DFT results

SrLa2O4 [I-42d], (321) surface
functional: DFT-r2SCAN
surface energy: 0.97 J/m²

InAlP2 [#122], temperature: 300
functional: r2SCAN+rVV10
lattice thermal conductivity along c at 300 K by the Boltzmann equation in r2SCAN: 28.61 W/(m K)

Sc2GeS5 (011) [#44]
functional: DFT-r2SCAN
surface energy: 0.27 J/m²

ScTc2 [P63/mmc]
functional: DFT-r2SCAN
shear modulus: 36 GPa
Young's modulus: 101 GPa

Ti2MoC2N (20-21) [#194]
functional: DFT-r2SCAN
surface energy: 2.42 J/m²

nitrosyl fluoride (NOF) [#19], element: O
functional: BSE on r2SCAN
depth of the O K edge's first peak under the conduction band by the Bethe-Salpeter equation: 7.4 eV
linear dichroism of the O K edge: 6.09 Mb

Zr2NbC3 [#194]
functional: DFT-PBEsol
bulk modulus: 262 GPa

CuAlGeSiAs4 [Pc]
functional: HSE06 with independent particles
electronic permittivity by independent particles on HSE06's bands: 10.63
absorption coefficient at 193 nm on HSE06's bands: 167.89 per μm

CuPdO2 [I4122], temperature: 300
functional: Boltzmann equation in PET-MAD, on a structure that the potential relaxed and DFT didn't
share of the lattice thermal conductivity that is tunnelling between modes at 300 K by the Boltzmann equation in a learned potential: 1.00 %
share of the heat-carrying phonons' scattering that is by four-phonon collisions at 300 K by the Boltzmann equation in a learned potential: 12.0 %
free path beyond which half of the heat is carried at 300 K by the Boltzmann equation in a learned potential: 115.6 nm
lattice thermal conductivity along a at 300 K by the Boltzmann equation in a learned potential: 33.27 W/(m K)
lattice thermal conductivity along b at 300 K by the Boltzmann equation in a learned potential: 33.27 W/(m K)
lattice thermal conductivity along c at 300 K by the Boltzmann equation in a learned potential: 33.92 W/(m K)

CaGeN2 [Pca21]
functional: r2SCAN, for one domain at 0 K
size of the longitudinal piezoelectric coefficient d along c: 1.5 pC/N

HgZn4Si5As10 [#5]
functional: r2SCANh
energy of formation: -0.25 eV per atom

germanium dioxide (GeO2) [#12]
functional: DFT-HSE06
volume: 9.5 Å³ per atom
observed: GeO2 (P42/mnm): volume 9.22 Å³/atom (diffraction)

LiTiRhSi [#216], temperature: 900, bands: hse06, carriers: holes, doping: 19
functional: AMSET without the carriers' screening of phonons (r2SCAN's bands fitted to HSE06's, with spin-orbit coupling)
Seebeck coefficient with 10¹⁹ holes per cm³ at 900 K by AMSET: 686 μV/K
peak power factor with holes at 900 K by AMSET: 100.5 μW/(cm K²)
peak power factor with holes at 900 K by AMSET along the best axis: 100.5 μW/(cm K²)
ratio of the best axis's peak power factor with holes at 900 K by AMSET to the worst axis's at that doping: 1.0
peak figure of merit with holes at 900 K for an assumed lattice: 3.56

Ca2Co11O22 [P1]
functional: r2SCAN+U
bulk modulus: 59 GPa

GaSiS (0001) [#166]
functional: r2SCAN+D4
ionization potential: 5.58 eV

AgSi2As3 (11-1) [#9]
functional: r2SCAN+rVV10
surface energy: 0.67 J/m²

LiY2Mg2AlB12 [#62]
functional: DFT-r2SCAN
energy of formation: -0.44 eV per atom

(OF2)(PF5) [#1]
functional: the Bethe-Salpeter equation for an X-ray absorption spectrum (on r2SCAN's bands)
cross-section at the first peak of the O K edge by the Bethe-Salpeter equation: 10.06 Mb

aluminum nitride (AlN) [#31]
functional: DFT-HSE06
calculated band gap: 5.35 eV
observed: AlN (wurtzite, P63mc): band gap 6.02 eV (298 K)

La5CuBi3 (10-10) [#193]
functional: DFT-PBEsol
surface energy: 0.79 J/m²

Be2GeO4 [I-42d]
functional: PBE0
volume: 8.6 Å³ per atom

BaSn2S2 [P-3m1], (01-12) surface
functional: r2SCAN+rVV10
ionization potential: 4.17 eV

indium(I) chloride (InCl) [#63], (101) slab
functional: DFT-r2SCAN
surface energy: 0.10 J/m²

SrSc4O6 [C2/m]
functional: DFT-r2SCAN
density: 4.57 g/cm³
energy above competing phases: 61 meV/atom
cohesive energy: 6.62 eV/atom
states at Fermi level: 0.16 per eV per atom

PdScTe (331) [#216]
functional: DFT-r2SCAN
surface energy: 0.38 J/m²

Ni4VO4(PO4)F2 [#14]
functional: DFT-r2SCAN
volume: 11.0 Å³ per atom

Pd3Zn (102) [#123]
functional: DFT (LDA)
surface energy: 1.77 J/m²

RbPrSe4 [#140]
functional: r2SCAN+rVV10
volume: 29.3 Å³ per atom

Ca2PtInGaAs3 [#156]
functional: r2SCAN+rVV10
density: 6.16 g/cm³
energy above competing phases: 165 meV/atom
cohesive energy: 3.96 eV/atom
states at Fermi level: 0.28 per eV per atom

La6Ir2O [#14]
functional: DFT-r2SCAN
coherence length without defects in r2SCAN: 177 nm
London penetration depth without defects in r2SCAN: 158 nm
product of λ and the phonons' mean square energy: 58 meV²
logarithmic mean energy of the phonons that couple in r2SCAN: 7.6 meV

Ca3In2Si3O12 [Ia-3d]
functional: DFT-r2SCAN
density: 4.44 g/cm³
energy above competing phases: -19 meV/atom
cohesive energy: 5.90 eV/atom

MnTiO3 [R3c]
functional: r2SCAN+U
density: 4.65 g/cm³
energy above competing phases: 37 meV/atom
observed: density 4.68 g/cm³ (LiNbO3 structure (MnTiO3-II))